Computed values

TiNbN2 in P4/mmm
functional: SCAN
density of states within about 0.2 eV of the Fermi energy: 0.419 states/eV per atom
average vF: 8.609 10⁵ m/s

HfZr2GeO8 in I-4, -1% biaxial strain in the (001) plane
functional: PBEsol
cell volume per atom: 10.7 Å3/atom

Ge₃N₈Si₃ in Imm2
functional: PBE
unit-cell edge length a: 5.680 Å
b lattice parameter: 5.705 Å
lattice constant c: 8.053 Å
calculated density: 5.271 g/cm³
average nearest-neighbor distance: 1.870 Å

NbTa in Cmmm, constrained to the TaMo lattice
functional: r2SCAN
Fermi-level density of states: 1.247 states/eV per atom
average vF: 5.820 10⁵ m/s
Hill shear modulus: 54.39 GPa
VRH Young's modulus: 152.1 GPa
Voigt-Reuss-Hill Poisson ratio ν_VRH: 0.398
polycrystalline longitudinal sound velocity: 4.851 km s⁻¹

O₄SiSn in P-3m1
functional: PBE
remark: doubtful
lattice constant c: 9.916 Å
mean bond length between the Sn site and its 4 nearest neighbours: 1.885 Å

C15 HfZn₂
functional: PBEsol
cell volume per atom: 15.8 Å3/atom
measured: volume 16.34 Å³/atom (diffraction)

FeIr₃Ni₂ in P3m1
functional: PET-OMat-S (machine-learned potential)
bulk elastic modulus: 270 GPa

rock-salt AgBr in Fm-3m, -0.5% biaxial strain in the (111) plane
functional: r2SCAN
CBM effective mass: 0.22 m₀
measured: unstrained AgBr (Fm-3m): electron mass 0.29 m_e (weighted average over directions)

N₂TiZr in P-6m2, -0.75% biaxial strain parallel to (0001)
functional: r2SCAN
remark: without LO-TO splitting
top zone-centre optical mode: 666 cm⁻¹

MoSn2S6 in C2/m, +2% uniaxial strain along [100], other dimensions held
functional: rev-vdW-DF2
density of states within about 0.2 eV of the Fermi energy: 0.457 states/eV per atom
spin polarisation near the Fermi level: 37.35 %
largest local magnetic moment (spin contribution): 0.489 μ_B
ΔE vs. the undeformed cell: 3.344 meV per atom
uniaxial tensile stress (negative in compression): 2.635 GPa

AlBGaN₃ in P3m1, under 9 GPa pressure
functional: PET-MAD-S 1.6 (machine-learned potential)
cell volume per atom: 8.9 Å3/atom

AlInN₁₀Sc₈ in P4/m
functional: PBEsol
cell volume per atom: 11.1 Å3/atom

Al₃As₂P₃SbTl₃ in P31m, under 4 GPa pressure
functional: PBE
computed band gap: 0.29 eV

Bi₂CrO₆Sn in R3
functional: PBEsol
magnetic moment per atom: 0.32 Bohr magnetons per atom

zirconium titanate in I-4m2, -1% biaxial strain parallel to (001)
functional: GW (G0W0 from PBEsol)
computed minimum direct band gap: 4.449 eV
measured: unstrained ZrTiO4 (alloy, Pbcn): band gap 3.65 eV (diffuse reflectance at room temperature)

NbS₄Ta in P-3m1, +2.4% uniaxial deformation along [1-100], cell otherwise fixed
functional: PBE+D3(BJ)
average nearest-neighbor distance: 2.471 Å
minimum distance from Nb to its nearest neighbors: 2.471 Å
longest Nb bond length in the first coordination shell: 2.482 Å